At the HSE06 level, Sn₂S₃Se [Ima2] (-3% biaxial strain in the (001) plane) shows a calculated band gap of 1.28 eV.
At the PBEsol level, CoB [P6₃/mmc] (on the lattice of IrB) shows an orientation-averaged ρλ product of 17.13 10⁻¹⁶ Ω m², a (ρλ)_ab of 22.22 10⁻¹⁶ Ω m² and a c-axis resistivity–mean free path product of 11.76 10⁻¹⁶ Ω m².
At the BEEF-vdW level, ZnGa₂GeO₆ [P3̄m1] shows a wavenumber of the lowest-lying optical phonon at the Brillouin zone centre (negative if imaginary) of 46.66 1/cm.
In experiments on unstrained AlSb (F-43m), the volume is 28.86 Å³/atom (diffraction). At the rSCAN level, AlSb [F-43m] (-3.6% biaxial strain in the (001) plane) shows a cell volume per atom of 28.4 Å³ per atom.
At the HSE12s level, VInSbF₆ [P3] shows a max. atomic spin moment m_s of 2.418 Bohr magnetons.
Experimentally, NbAu2 (P6/mmm) has a volume of 16.89 Å³/atom (diffraction). According to HSE06, NbAu₂ [Immm] has a cell volume per atom of 17.1 Å³ per atom.
At the PBEsol level, Ag7TaO6 [R3] (remark: without LO-TO splitting) shows a maximum zone-center phonon frequency (no LO-TO splitting) of 700 1/cm.
According to HSE06+D3, HfPtSSe₃ [P3m1] (+4.5% biaxial strain in the (0001) plane) (remark: without LO-TO splitting) has a maximum zone-center phonon frequency (no LO-TO splitting) of 282 1/cm.
At the optPBE-vdW level, SrLa2S2F4 [I4/mmm] (remark: without LO-TO splitting) shows a maximum zone-center phonon frequency (no LO-TO splitting) of 370 1/cm.
At the LDA level, CaAuCu [Imm2] shows a wavenumber of the lowest-lying optical phonon at the Brillouin zone centre (negative if imaginary) of 62.74 1/cm.
According to MGGAC, SrPbCdO₂ICl [Cm] has a calculated band gap of 3.34 eV.
According to PBEsol, In₂Al₂NP₃ [Amm2] has a cell volume per atom of 19.8 Å³ per atom.
At the HSE06+D3 level, BSH [P2₁/m] shows a wavenumber of the lowest-lying optical phonon at the Brillouin zone centre (negative if imaginary) of 52.29 1/cm.
According to PBEsol, Sn₂Si₃Ge₅ [R3m] (+0.75% shear strain between [0001] and [1-100]) has an energy relative to the unstrained structure of 0.160 meV/atom and a shear stress σ_s of 0.284 GPa.
At the PBEsol level, AgMn₂GaTe₄ [I4̄2m] (remark: not the ground state) shows a heat of formation of -0.05 eV per atom.
According to MACE-MPA-0+D3(BJ) (machine-learned potential), Ca₃BAsO₃ [P6₃/mmc] has a bulk modulus of 70 GPa.
At the TM level, Rb4KH5 [R-3m] shows a cell volume per atom of 25.2 Å³ per atom.
At the optB86b-vdW level, W₂Cu₃Zn [P4/mmm] shows an average DOS within approximately ±0.2 eV of the Fermi level of 0.514 states/eV per atom.
According to LDA, MgPd2Ga [Fm-3m] (remark: without LO-TO splitting) has a maximum zone-center phonon frequency (no LO-TO splitting) of 295 1/cm.
At the MACE-MPA-0 (machine-learned potential) level, Hf₃C₂N [P3̄m1] shows a cell volume per atom of 12.2 Å³ per atom.
According to WC, YPt₄Ag [F4̄3m] has an average DOS within approximately ±0.2 eV of the Fermi level of 0.739 states/eV per atom.
According to HSE06, CaNiSn2Ge [I4mm] has a cell volume per atom of 21.7 Å³ per atom.
According to r2SCAN, Cd₅S₄Te [P3m1] (remark: doubtful: two programs disagree under PBEsol) has a cell volume per atom of 27.2 Å³ per atom.
Experimentally, N2 (Pa-3) has an optical gap of 8.5 eV (film, 6 K, VUV absorption). According to rVV10, γ-nitrogen (N) (at 2 GPa) has a calculated min. direct gap of 6.493 eV.
At the PBE0 level, In₂GaSb₃ [P3m1] shows a calculated min. direct gap of 0.667 eV.
At the HSE06 level, RbTlBa₂Cl₆ [R3] (remark: without LO-TO splitting) shows a maximum zone-center phonon frequency (no LO-TO splitting) of 207 1/cm.
At the PBEsol level, HfNb₂Ni₆Ga₃ [Immm] shows a calculated band gap of 0.00 eV.
According to HSE06, InAlAsSb [Pmm2] (-2.4% biaxial strain in the (100) plane) has a calculated min. direct gap of 1.040 eV.
According to PBEsol+DMFT, YZn₃Ru₂ [Cmmm] has a largest lasting magnetic moment of any d shell in the paramagnetic regime of 0.168 Bohr magnetons, a largest instantaneous d-electron local moment of 1.458 Bohr magnetons and a mass enhancement m*/m of 1.167.
At the PET-OMat-S (machine-learned potential) level, inverse Heusler Mn₂RuSn shows a wavenumber of the lowest-lying optical phonon at the Brillouin zone centre (negative if imaginary) of 145.9 1/cm.
At the r2SCAN level, Na2GeClBr3 [Immm] (remark: without LO-TO splitting) shows a maximum zone-center phonon frequency (no LO-TO splitting) of 171 1/cm.
At the PBEsol level, BaCa₄Cd [P4/mmm] (+3% biaxial strain in the (001) plane, other dimensions held) shows a wavenumber of the lowest-lying optical phonon at the Brillouin zone centre (negative if imaginary) of 38.50 1/cm.